Relaxed structures from a DFT study of Pd on Y's site in YOF (R-3m)

They can include metastable forms and reference structures, such as a clean host or a free molecule. Learned potentials proposed many of the starting structures, and made any amorphous part.

A periodic cell (F44O44PdY43, charge -1), relaxed in r2SCAN with forces of up to 0.11 eV/Å left:
132
Lattice="-1.8981 -1.0959 12.5995 -11.3886 2.1917 -6.2998 3.7962 -10.9587 -6.2998" pbc="T T T"
O -7.556 -8.79 -10.33
Pd -6.799 -9.228 -8.555
O -5.622 -7.605 -8.614
O -7.577 -4.357 -8.617
Y -3.75 -8.771 -8.034
Y -5.733 -5.476 -8.01
F -1.881 -9.87 -6.979
F -3.777 -6.584 -6.975
F -9.471 -3.293 -6.967
F -7.578 -6.395 -6.911
F -3.784 -8.776 -5.615
F 0.008 -8.776 -5.593
F -9.525 -5.478 -5.572
F -5.633 -5.468 -5.582
F -1.885 -5.478 -5.599
F -7.574 -2.199 -5.606
F -9.472 1.078 -5.618
F -7.585 -8.77 -5.448
Y -5.717 -9.849 -4.554
Y -7.584 -6.615 -4.597
Y -3.774 -6.576 -4.553
Y -9.475 -3.318 -4.565
Y -5.678 -3.3 -4.554
Y -7.585 -0.007 -4.558
Y -1.891 -9.879 -4.546
Y 1.884 -9.86 -4.493
Y 0.019 -6.589 -4.546
O -5.652 -7.661 -3.988
O -1.887 -7.681 -3.998
O 1.924 -7.64 -4.033
O -7.576 -4.397 -4.009
O -3.771 -4.384 -3.984
O -9.468 -1.13 -4.013
O -5.686 -1.102 -3.998
O -5.685 -9.867 -2.282
O -1.893 -9.873 -2.28
O 1.718 -9.766 -2.346
O -7.581 -6.594 -2.287
O -3.769 -6.577 -2.272
O 0.012 -6.59 -2.277
O -9.478 -3.312 -2.288
O -5.68 -3.3 -2.283
O -1.875 -3.293 -2.274
O -11.413 -0.097 -2.319
O -7.571 -0.011 -2.278
O -3.785 -0.009 -2.283
Y -9.485 -7.682 -1.729
Y -5.678 -7.671 -1.736
Y -1.871 -7.69 -1.721
Y 1.93 -7.724 -1.721
Y -7.577 -4.411 -1.74
Y -3.775 -4.389 -1.721
Y 0.019 -4.411 -1.727
Y -9.463 -1.14 -1.741
Y -5.676 -1.111 -1.728
Y -1.879 -1.093 -1.73
F -7.572 -8.774 -0.678
F -3.787 -8.775 -0.674
F -9.482 -5.493 -0.685
F -5.685 -5.489 -0.683
F -1.884 -5.484 -0.667
F -7.589 -2.209 -0.697
F -3.779 -2.198 -0.68
F 0.017 -2.209 -0.682
F -0.034 -8.754 -0.621
F -9.479 1.084 -0.633
F -0.028 -10.939 0.728
F -9.473 -7.702 0.698
F -5.677 -7.67 0.687
F -1.915 -7.664 0.714
F -7.587 -4.385 0.674
F -3.798 -4.399 0.69
F 0.009 -4.402 0.693
F -9.479 -1.098 0.679
F -5.711 -1.111 0.671
F -1.863 -1.101 0.697
Y -3.776 -8.769 1.743
Y -7.545 -8.747 1.704
Y -9.482 -5.478 1.728
Y -5.696 -5.478 1.749
Y -11.382 -2.203 1.739
Y -7.591 -2.19 1.733
Y -3.802 -2.202 1.731
Y 0.006 -2.249 1.705
Y -0.005 -8.767 1.753
Y -1.905 -5.487 1.758
O -5.66 -9.867 2.285
O -1.902 -9.868 2.319
O 1.876 -9.854 2.313
O -7.582 -6.572 2.281
O -3.803 -6.579 2.313
O -0.008 -6.569 2.316
O -9.482 -3.279 2.285
O -5.708 -3.298 2.287
O -1.902 -3.302 2.281
O -11.378 -0.037 2.311
O -7.594 -0.003 2.299
O -3.819 -0.043 2.266
O -3.781 -8.77 4.024
O -0.003 -8.764 4.032
O -5.699 -5.479 4.023
O -1.909 -5.477 4.031
O -11.378 -2.207 4.021
O -7.59 -2.195 4.009
O -3.818 -2.222 3.984
Y -1.881 -9.872 4.589
Y -3.802 -6.57 4.583
Y -0.008 -6.572 4.579
Y -9.484 -3.295 4.568
Y -5.698 -3.289 4.568
Y -1.925 -3.256 4.588
Y -11.378 -0.01 4.567
Y -7.574 -0.007 4.572
Y -3.746 -0.006 4.58
F 0.007 -10.965 5.616
F -1.899 -7.677 5.631
F -7.593 -4.385 5.629
F -3.803 -4.381 5.635
F 0.017 -4.387 5.612
F -9.475 -1.103 5.622
F -5.692 -1.116 5.631
F -2.05 -1.195 5.685
F 0.006 -6.565 6.978
F -5.689 -3.298 7.001
F -1.88 -3.341 7.016
F -7.577 -0.008 6.993
Y -5.679 -1.102 8.043
Y -1.866 -1.082 8.003
Y -3.78 -4.384 8.053
O -1.888 -5.498 8.611
O -3.781 -2.197 8.598
O -1.88 -1.104 10.317

A periodic cell (F44O44PdY43, charge +1, atomic moments summing to 1.8 μB), relaxed in r2SCAN:
132
Lattice="-1.8981 -1.0959 12.5995 -11.3886 2.1917 -6.2998 3.7962 -10.9587 -6.2998" pbc="T T T"
O -7.589 -8.771 -10.212
O -5.83 -7.76 -8.555
O -7.59 -4.345 -8.646
Pd -7.589 -8.771 -8.264
Y -3.77 -8.818 -8.011
Y -5.725 -5.447 -8.012
F -3.857 -6.615 -7.079
F -1.894 -9.883 -7.001
F -9.463 -3.276 -7.002
F -7.585 -6.315 -6.93
F -7.59 -8.768 -6.074
F -1.922 -5.508 -5.653
F 0.01 -8.785 -5.63
F -3.724 -8.723 -5.605
F -5.618 -5.456 -5.602
F -9.552 -5.448 -5.603
F -7.608 -2.162 -5.604
F -9.544 1.13 -5.599
Y -5.678 -9.866 -4.64
Y -1.888 -9.866 -4.562
Y 1.869 -9.846 -4.617
Y -7.582 -6.564 -4.634
Y -3.787 -6.579 -4.581
Y 0.005 -6.58 -4.571
Y -9.482 -3.291 -4.555
Y -5.676 -3.288 -4.571
Y -7.583 -0.006 -4.576
O -5.727 -7.696 -4.079
O -1.867 -7.673 -4.006
O 1.897 -7.712 -3.994
O -7.581 -4.389 -4.035
O -3.774 -4.383 -4.004
O -9.523 -1.084 -3.975
O -5.677 -1.1 -4.029
O -5.685 -9.861 -2.325
O -1.898 -9.883 -2.295
O 2.047 -9.946 -2.254
O -7.578 -6.578 -2.318
O -3.797 -6.594 -2.327
O 0.027 -6.573 -2.291
O -9.461 -3.297 -2.283
O -5.679 -3.295 -2.299
O -1.879 -3.283 -2.302
O -7.544 -0.03 -2.341
O -3.772 -0.004 -2.308
O -11.378 0.153 -2.249
Y -9.466 -7.68 -1.785
Y -5.69 -7.679 -1.778
Y 0.005 -4.388 -1.758
Y -5.658 -1.109 -1.752
Y -1.877 -1.096 -1.768
Y -1.878 -7.68 -1.748
Y 1.94 -7.634 -1.714
Y -7.574 -4.404 -1.749
Y -3.78 -4.393 -1.747
Y -9.429 -1.093 -1.705
F 0.068 -8.805 -0.778
F -7.583 -8.772 -0.703
F -3.79 -8.763 -0.693
F -9.489 -5.521 -0.692
F -5.672 -5.486 -0.692
F -1.899 -5.487 -0.698
F -7.56 -2.185 -0.688
F -3.756 -2.188 -0.687
F 0.016 -2.195 -0.689
F -9.253 0.963 -0.634
F -0.042 -10.91 0.696
F -9.479 -7.745 0.694
F -5.705 -7.681 0.667
F -1.855 -7.689 0.664
F -7.598 -4.418 0.679
F -3.772 -4.372 0.701
F 0.011 -4.385 0.673
F -9.5 -1.165 0.688
F -5.647 -1.092 0.694
F -1.832 -1.068 0.701
Y -3.787 -8.772 1.728
Y 0.009 -8.768 1.717
Y -7.549 -8.75 1.685
Y -9.483 -5.48 1.718
Y -5.689 -5.483 1.727
Y -1.893 -5.489 1.737
Y -11.384 -2.192 1.711
Y -7.589 -2.197 1.72
Y -3.792 -2.199 1.722
Y 0.01 -2.24 1.69
O 1.952 -9.889 2.223
O -11.381 0.051 2.221
O -1.905 -9.859 2.285
O -5.718 -9.839 2.317
O -7.583 -6.62 2.317
O -3.794 -6.589 2.275
O -0.002 -6.561 2.301
O -9.485 -3.294 2.276
O -5.7 -3.299 2.266
O -1.849 -3.281 2.32
O -7.592 0.003 2.256
O -3.75 0.022 2.321
O -3.789 -8.783 4.007
O 0.029 -8.781 3.969
O -5.703 -5.477 4.003
O -1.915 -5.486 4.009
O -11.393 -2.166 3.966
O -7.598 -2.18 3.997
O -3.832 -2.218 3.955
Y -1.886 -9.864 4.541
Y -9.495 -3.263 4.541
Y -5.712 -3.297 4.548
Y -11.382 0.02 4.513
Y -7.601 0.009 4.546
Y -3.804 -6.591 4.554
Y 0.005 -6.576 4.552
Y -1.943 -3.288 4.588
Y -3.807 -0.052 4.589
F 0.005 -4.333 5.525
F 0.013 -10.957 5.607
F -1.873 -7.687 5.6
F -7.626 -4.387 5.599
F -3.796 -4.373 5.603
F -9.522 -1.074 5.609
F -5.682 -1.105 5.607
F -2.12 -1.232 5.662
F 0.018 -6.567 6.969
F -1.873 -3.359 6.992
F -5.702 -3.303 6.964
F -7.612 0.002 6.981
Y -3.792 -4.391 8.022
Y -5.691 -1.096 8.019
Y -1.901 -1.103 7.957
O -1.9 -5.505 8.575
O -3.785 -2.192 8.553
O -1.893 -1.098 10.277

A periodic cell (F44O44PdY43, charge +3), relaxed in r2SCAN:
132
Lattice="-1.8981 -1.0959 12.5995 -11.3886 2.1917 -6.2998 3.7962 -10.9587 -6.2998" pbc="T T T"
O -7.661 -8.729 -10.547
O -5.832 -7.982 -8.641
O -7.557 -4.382 -8.585
Y -3.727 -8.831 -8.01
Y -5.696 -5.487 -8.028
Pd -7.368 -8.9 -7.891
F -7.702 -6.855 -7.186
F -3.889 -6.659 -7.081
F -1.887 -9.891 -6.994
F -9.47 -3.273 -6.99
F -0.039 -8.748 -5.69
F -5.782 -5.554 -5.688
F -9.447 -5.487 -5.66
F -1.931 -5.523 -5.667
F -3.763 -8.795 -5.614
F -7.59 -2.195 -5.605
F -9.548 1.119 -5.57
F -7.572 -8.778 -5.399
Y 1.76 -9.78 -4.871
Y -3.791 -6.591 -4.582
Y -0.018 -6.554 -4.581
Y -5.7 -3.301 -4.565
Y -7.584 -0.018 -4.552
Y -5.691 -9.869 -4.511
Y -1.92 -9.868 -4.535
Y -7.57 -6.612 -4.547
Y -9.455 -3.31 -4.539
O -5.644 -7.67 -3.986
O -1.874 -7.681 -4.015
O -7.581 -4.404 -3.997
O -3.81 -4.406 -4.046
O -9.514 -1.119 -3.982
O -5.702 -1.106 -4.001
O 1.867 -7.773 -3.943
O 2.992 -10.504 -3.072
O -5.698 -9.866 -2.255
O -1.913 -9.879 -2.251
O -7.564 -6.591 -2.292
O -3.76 -6.578 -2.308
O 0.01 -6.54 -2.288
O -9.452 -3.284 -2.264
O -5.678 -3.302 -2.298
O -1.905 -3.294 -2.328
O -7.582 -0.019 -2.272
O -3.791 -0.008 -2.31
O -11.184 0.267 -2.337
Y -9.464 -7.659 -1.764
Y -1.902 -7.655 -1.762
Y -0.019 -4.36 -1.769
Y -1.902 -1.116 -1.793
Y -5.659 -7.665 -1.741
Y 1.926 -7.492 -1.703
Y -7.562 -4.403 -1.724
Y -3.786 -4.391 -1.749
Y -9.403 -1.13 -1.689
Y -5.655 -1.126 -1.726
F 0.424 -9.003 -1.021
F -7.595 -8.772 -0.676
F -3.781 -8.747 -0.672
F -9.472 -5.481 -0.689
F -5.649 -5.479 -0.67
F -1.901 -5.477 -0.681
F -3.792 -2.206 -0.69
F -0.007 -2.191 -0.695
F -7.533 -2.205 -0.645
F -9.542 1.125 -0.551
F 0.033 -10.983 0.642
F -1.718 -7.742 0.574
F -1.936 -1.089 0.644
F -5.686 -7.668 0.68
F -9.515 -7.646 0.651
F -7.575 -4.447 0.733
F 0.016 -4.387 0.657
F -3.741 -4.348 0.735
F -9.462 -1.114 0.694
F -5.612 -1.07 0.756
Y -7.504 -8.75 1.624
Y 0.031 -2.275 1.628
Y -3.766 -8.781 1.706
Y -9.468 -5.497 1.732
Y -5.651 -5.484 1.734
Y -1.854 -5.487 1.724
Y -11.369 -2.198 1.734
Y -3.766 -2.195 1.742
Y 0.04 -8.775 1.75
Y -7.575 -2.202 1.756
O -3.734 -6.6 2.249
O -1.874 -9.869 2.253
O -5.684 -9.841 2.301
O 1.893 -9.847 2.3
O -7.571 -6.667 2.337
O 0.033 -6.576 2.292
O -9.477 -3.311 2.296
O -5.666 -3.298 2.301
O -1.802 -3.26 2.34
O -11.378 -0.043 2.311
O -7.58 -0.014 2.32
O -3.701 0.088 2.388
O -3.786 -8.784 3.994
O 0.008 -8.757 3.991
O -5.689 -5.522 4.001
O -1.885 -5.463 4.003
O -11.391 -2.212 4
O -7.586 -2.204 4.03
O -3.785 -2.23 4.024
Y -1.901 -9.857 4.498
Y -3.767 -6.596 4.543
Y -11.393 -0.014 4.546
Y 0.022 -6.579 4.564
Y -9.476 -3.261 4.57
Y -5.709 -3.342 4.568
Y -1.907 -3.299 4.579
Y -3.93 -0.113 4.615
Y -7.618 -0.006 4.589
F -1.704 -0.875 5.425
F -0.007 -10.951 5.521
F 0.01 -4.291 5.542
F -1.878 -7.661 5.598
F -7.584 -4.436 5.601
F -3.769 -4.396 5.592
F -9.527 -1.097 5.642
F -5.701 -1.127 5.611
F -1.893 -3.185 6.91
F 0.024 -6.602 6.995
F -5.703 -3.299 6.967
F -7.604 -0.013 6.991
Y -3.815 -4.385 7.997
Y -5.698 -1.12 8.033
Y -1.867 -1.085 8.044
O -1.909 -5.468 8.534
O -3.794 -2.2 8.562
O -1.89 -1.097 10.294

A periodic cell (F44O44PdY43, charge -3), relaxed in r2SCAN:
132
Lattice="-1.8981 -1.0959 12.5995 -11.3886 2.1917 -6.2998 3.7962 -10.9587 -6.2998" pbc="T T T"
O -7.503 -8.73 -10.926
O -5.52 -7.59 -8.687
O -7.58 -4.372 -8.618
Y -3.848 -8.772 -8.048
Y -5.714 -5.553 -8.046
F -1.886 -9.882 -6.978
F -9.46 -3.293 -6.97
F -3.761 -6.56 -6.936
F -7.579 -6.4 -6.904
F -9.331 0.99 -5.701
F 0.007 -8.773 -5.61
F -3.747 -8.735 -5.586
F -9.534 -5.474 -5.573
F -5.631 -5.474 -5.582
F -1.868 -5.479 -5.588
F -7.562 -2.204 -5.624
F -7.622 -8.798 -5.475
Y -5.712 -9.861 -4.619
Y -1.88 -9.876 -4.564
Y -7.597 -6.617 -4.615
Y -3.77 -6.587 -4.56
Y -9.484 -3.275 -4.564
Y -5.67 -3.312 -4.579
Y -7.559 -0.019 -4.589
Y 1.945 -9.928 -4.539
Y 0.036 -6.606 -4.535
O -5.671 -7.671 -4.012
O -1.869 -7.681 -3.984
O 1.927 -7.676 -4.016
O -7.584 -4.396 -4.035
O -3.762 -4.39 -3.993
O -9.447 -1.097 -4.033
O -5.642 -1.121 -4.03
O -5.673 -9.873 -2.303
O -1.886 -9.885 -2.288
O 1.762 -9.768 -2.297
O -7.587 -6.587 -2.303
O -3.777 -6.592 -2.282
O 0.023 -6.595 -2.261
O -9.476 -3.275 -2.314
O -5.693 -3.308 -2.315
O -1.879 -3.299 -2.28
O -11.347 -0.176 -2.318
O -7.541 -0.022 -2.336
O -3.783 -0.002 -2.284
Y -5.686 -7.687 -1.754
Y -7.596 -4.392 -1.769
Y -5.681 -1.104 -1.756
Y -9.49 -7.668 -1.722
Y -1.864 -7.703 -1.721
Y 1.941 -7.699 -1.715
Y -3.785 -4.398 -1.741
Y 0.021 -4.404 -1.713
Y -9.469 -1.066 -1.745
Y -1.879 -1.1 -1.723
F -7.559 -8.774 -0.718
F -3.785 -8.782 -0.687
F -5.696 -5.488 -0.71
F -1.886 -5.494 -0.68
F -9.495 -5.413 -0.749
F -7.576 -2.194 -0.707
F -3.827 -2.234 -0.74
F 0.009 -2.201 -0.698
F -0.031 -8.733 -0.641
F -9.304 0.993 -0.617
F -9.462 -7.509 0.598
F -7.604 -4.381 0.632
F -1.997 -1.166 0.619
F -5.671 -7.667 0.666
F -1.919 -7.672 0.71
F -3.806 -4.414 0.657
F 0.013 -4.391 0.683
F -9.495 -1.149 0.703
F -5.701 -1.118 0.656
F -0.102 -10.833 0.759
Y -7.56 -8.76 1.727
Y -9.484 -5.483 1.722
Y -5.706 -5.493 1.731
Y -7.587 -2.201 1.71
Y -3.796 -2.207 1.714
Y -0.002 -2.141 1.747
Y -3.797 -8.776 1.754
Y -0.012 -8.756 1.756
Y -1.902 -5.472 1.751
Y -11.374 -2.215 1.75
O -5.642 -9.906 2.25
O -5.728 -3.329 2.241
O -1.928 -9.854 2.339
O 1.873 -9.857 2.311
O -3.802 -6.579 2.297
O -0.008 -6.554 2.304
O -7.593 -6.534 2.26
O -9.467 -3.293 2.292
O -1.922 -3.322 2.25
O -11.371 -0.033 2.312
O -7.585 -0.009 2.267
O -3.831 -0.029 2.253
O -3.884 -2.264 3.909
O -3.806 -8.763 4.03
O -0.011 -8.756 4.03
O -5.693 -5.496 4.014
O -1.91 -5.481 4.014
O -11.364 -2.212 4.029
O -7.563 -2.207 3.978
Pd -0.838 -0.496 4.063
Y -5.697 -3.319 4.547
Y -7.569 -0.013 4.54
Y -1.909 -9.861 4.588
Y -3.802 -6.576 4.572
Y -0.001 -6.544 4.565
Y -9.461 -3.309 4.554
Y -1.916 -3.229 4.551
Y -3.746 -0.08 4.557
Y -11.368 -0.008 4.578
F 0.007 -10.961 5.611
F -1.898 -7.67 5.632
F -7.593 -4.39 5.615
F -3.781 -4.39 5.626
F 0.017 -4.425 5.63
F -9.395 -1.134 5.561
F -5.678 -1.141 5.617
F -2.576 -1.507 5.972
F 0.005 -6.585 6.993
F -5.662 -3.326 6.98
F -7.538 -0.012 6.964
F -1.827 -3.445 7.084
Y -3.756 -4.391 8.044
Y -5.66 -1.091 8.033
Y -1.866 -1.094 8.046
O -1.876 -5.532 8.643
O -3.785 -2.204 8.61
O -1.881 -1.099 10.319

A periodic cell (F44O44PdY43, charge -2, atomic moments summing to 1 μB), relaxed in r2SCAN:
132
Lattice="-1.8981 -1.0959 12.5995 -11.3886 2.1917 -6.2998 3.7962 -10.9587 -6.2998" pbc="T T T"
O -7.571 -8.767 -10.564
O -5.515 -7.579 -8.655
O -7.59 -4.36 -8.607
Y -3.847 -8.775 -8.028
Y -5.717 -5.537 -8.025
F -1.891 -9.882 -6.967
F -9.474 -3.285 -6.958
F -3.757 -6.56 -6.922
F -7.593 -6.393 -6.902
F -0.005 -8.767 -5.6
F -3.761 -8.74 -5.573
F -9.541 -5.472 -5.566
F -5.643 -5.475 -5.57
F -1.873 -5.472 -5.579
F -7.567 -2.211 -5.613
F -9.434 1.052 -5.637
F -7.605 -8.777 -5.459
Y -5.721 -9.851 -4.601
Y -1.903 -9.868 -4.556
Y 1.893 -9.868 -4.552
Y -7.592 -6.614 -4.595
Y -5.681 -3.306 -4.563
Y -7.569 -0.018 -4.574
Y -3.777 -6.577 -4.544
Y 0.013 -6.585 -4.534
Y -9.486 -3.293 -4.546
O -5.667 -7.663 -3.988
O -1.88 -7.675 -3.975
O 1.906 -7.654 -4.012
O -7.587 -4.396 -4.011
O -3.775 -4.384 -3.981
O -9.453 -1.113 -4.029
O -5.662 -1.118 -4.011
O -5.69 -9.868 -2.289
O -1.904 -9.873 -2.28
O 1.747 -9.745 -2.303
O -7.592 -6.586 -2.287
O -3.785 -6.58 -2.265
O 0.008 -6.577 -2.258
O -9.483 -3.295 -2.284
O -5.694 -3.305 -2.292
O -1.888 -3.294 -2.268
O -11.347 -0.206 -2.315
O -7.551 -0.028 -2.318
O -3.788 -0.006 -2.28
Y -9.489 -7.671 -1.712
Y -5.697 -7.682 -1.729
Y -1.883 -7.684 -1.709
Y 1.933 -7.675 -1.704
Y -7.592 -4.396 -1.742
Y -3.792 -4.389 -1.718
Y 0.009 -4.394 -1.707
Y -9.46 -1.08 -1.72
Y -5.686 -1.105 -1.736
Y -1.894 -1.1 -1.715
F -7.582 -8.769 -0.684
F -3.795 -8.777 -0.676
F -9.492 -5.461 -0.697
F -5.699 -5.488 -0.686
F -1.897 -5.485 -0.664
F -7.576 -2.198 -0.684
F -3.814 -2.216 -0.695
F 0.004 -2.203 -0.674
F -0.041 -8.759 -0.633
F -9.325 0.993 -0.615
F -0.045 -10.929 0.736
F -5.684 -7.672 0.693
F -1.92 -7.671 0.714
F -9.497 -7.619 0.666
F -7.595 -4.372 0.668
F -3.812 -4.403 0.686
F 0.001 -4.401 0.699
F -9.497 -1.142 0.716
F -5.702 -1.11 0.685
F -1.955 -1.133 0.662
Y -9.489 -5.478 1.734
Y -5.709 -5.492 1.748
Y -7.593 -2.196 1.735
Y -3.799 -2.199 1.741
Y 0.006 -2.212 1.743
Y -7.575 -8.768 1.776
Y -3.808 -8.78 1.756
Y -0.016 -8.765 1.761
Y -1.912 -5.489 1.755
Y -11.385 -2.205 1.752
O -5.658 -9.906 2.268
O -1.915 -9.866 2.323
O 1.867 -9.852 2.325
O -3.806 -6.583 2.31
O -0.016 -6.569 2.32
O -7.605 -6.54 2.269
O -9.484 -3.285 2.302
O -5.708 -3.306 2.29
O -1.926 -3.318 2.276
O -11.385 -0.034 2.322
O -7.597 -0.004 2.289
O -3.829 -0.018 2.282
O -3.801 -8.771 4.029
O -0.016 -8.764 4.038
O -5.696 -5.49 4.02
O -1.914 -5.488 4.028
O -11.38 -2.205 4.036
O -7.582 -2.198 4.006
O -3.829 -2.225 3.994
Pd -0.698 -0.415 4.059
Y -1.914 -9.867 4.587
Y -3.814 -6.588 4.584
Y -0.005 -6.563 4.583
Y -9.474 -3.299 4.572
Y -5.701 -3.309 4.57
Y -1.901 -3.286 4.566
Y -11.376 -0.002 4.587
Y -7.591 -0.006 4.562
Y -3.792 -0.02 4.57
F -0.008 -10.963 5.624
F -1.905 -7.674 5.638
F -7.586 -4.388 5.629
F -3.799 -4.394 5.635
F -9.456 -1.112 5.602
F -5.689 -1.117 5.623
F 0 -4.425 5.655
F -2.091 -1.214 5.775
F -0.006 -6.582 7.001
F -1.885 -3.352 7.034
F -5.675 -3.303 6.996
F -7.559 -0.015 6.977
Y -5.68 -1.102 8.044
Y -3.779 -4.388 8.056
Y -1.871 -1.085 8.053
O -1.889 -5.497 8.632
O -3.786 -2.199 8.61
O -1.893 -1.101 10.337

A periodic cell (F44O44PdY43, atomic moments summing to 1 μB), relaxed in r2SCAN:
132
Lattice="-1.8981 -1.0959 12.5995 -11.3886 2.1917 -6.2998 3.7962 -10.9587 -6.2998" pbc="T T T"
O -7.568 -8.783 -10.307
O -5.695 -7.703 -8.625
O -7.571 -4.363 -8.621
Pd -6.981 -9.124 -8.453
Y -3.71 -8.796 -8.008
Y -5.735 -5.45 -8
F -1.875 -9.879 -6.987
F -3.82 -6.614 -7.022
F -9.469 -3.29 -6.974
F -7.563 -6.43 -6.933
F -3.778 -8.785 -5.625
F 0.006 -8.78 -5.6
F -9.514 -5.474 -5.586
F -5.631 -5.469 -5.593
F -1.907 -5.49 -5.625
F -7.585 -2.189 -5.597
F -9.49 1.089 -5.615
F -7.583 -8.77 -5.471
Y -5.71 -9.853 -4.553
Y -7.584 -6.615 -4.605
Y -3.774 -6.578 -4.554
Y 0.012 -6.587 -4.559
Y -9.469 -3.321 -4.568
Y -5.678 -3.302 -4.552
Y -7.58 -0.013 -4.559
Y -1.893 -9.881 -4.545
Y 1.863 -9.846 -4.512
O -5.652 -7.664 -3.999
O -1.887 -7.684 -4.005
O 1.925 -7.635 -4.045
O -7.572 -4.399 -4.01
O -3.772 -4.386 -3.988
O -9.49 -1.111 -3.99
O -5.688 -1.103 -3.997
O 1.745 -9.777 -2.354
O -5.685 -9.867 -2.285
O -1.886 -9.876 -2.283
O -7.574 -6.6 -2.292
O -3.766 -6.578 -2.279
O 0.016 -6.593 -2.287
O -9.465 -3.316 -2.286
O -5.672 -3.304 -2.28
O -1.874 -3.292 -2.281
O -11.363 0.012 -2.332
O -7.575 -0.015 -2.27
O -3.78 -0.013 -2.291
Y -9.486 -7.679 -1.745
Y -5.665 -7.672 -1.748
Y -1.87 -7.69 -1.727
Y 1.928 -7.722 -1.726
Y -7.566 -4.425 -1.741
Y -3.767 -4.396 -1.725
Y 0.017 -4.417 -1.745
Y -9.424 -1.169 -1.715
Y -5.66 -1.119 -1.729
Y -1.874 -1.093 -1.748
F -7.568 -8.777 -0.688
F -3.784 -8.778 -0.675
F -9.476 -5.503 -0.684
F -5.674 -5.493 -0.677
F -1.879 -5.484 -0.669
F -7.579 -2.221 -0.694
F -3.767 -2.197 -0.675
F 0.022 -2.21 -0.694
F -0.028 -8.752 -0.633
F -9.502 1.096 -0.632
F -0.019 -10.943 0.708
F -9.468 -7.721 0.694
F -5.677 -7.678 0.684
F -1.916 -7.663 0.715
F -7.578 -4.407 0.686
F -3.781 -4.394 0.705
F 0.014 -4.396 0.683
F -9.469 -1.105 0.671
F -5.704 -1.119 0.671
F -1.842 -1.092 0.693
Y -7.54 -8.743 1.649
Y 0.004 -2.256 1.648
Y -3.774 -8.774 1.741
Y 0.003 -8.769 1.741
Y -9.48 -5.48 1.724
Y -11.382 -2.204 1.732
Y -7.588 -2.195 1.741
Y -3.795 -2.203 1.733
Y -5.688 -5.48 1.753
Y -1.899 -5.492 1.755
O -5.69 -9.862 2.31
O -1.898 -9.869 2.308
O 1.882 -9.855 2.303
O -7.574 -6.609 2.308
O -3.803 -6.584 2.313
O -0.003 -6.564 2.309
O -9.481 -3.287 2.279
O -5.698 -3.299 2.289
O -1.865 -3.29 2.309
O -11.376 -0.035 2.296
O -7.589 -0.009 2.298
O -3.815 -0.046 2.263
O -3.777 -8.78 4.022
O 0.002 -8.761 4.02
O -5.705 -5.48 4.028
O -1.911 -5.477 4.029
O -11.381 -2.21 4.006
O -7.592 -2.199 4.013
O -3.81 -2.224 3.986
Y -11.375 -0.015 4.545
Y -1.868 -9.874 4.577
Y -3.802 -6.577 4.579
Y -0.002 -6.578 4.571
Y -9.491 -3.292 4.562
Y -5.7 -3.286 4.57
Y -1.947 -3.271 4.598
Y -7.575 -0.006 4.569
Y -3.741 -0.003 4.579
F 0.007 -10.963 5.604
F -1.895 -7.679 5.621
F -7.604 -4.394 5.624
F -3.795 -4.379 5.622
F 0.02 -4.341 5.564
F -9.487 -1.101 5.625
F -5.697 -1.116 5.628
F -2.005 -1.192 5.661
F 0.013 -6.547 6.957
F -5.695 -3.303 6.994
F -1.878 -3.344 7
F -7.595 -0.005 7.001
Y -3.782 -4.387 8.047
Y -5.677 -1.102 8.033
Y -1.866 -1.082 7.992
O -1.891 -5.503 8.593
O -3.781 -2.198 8.585
O -1.875 -1.103 10.307
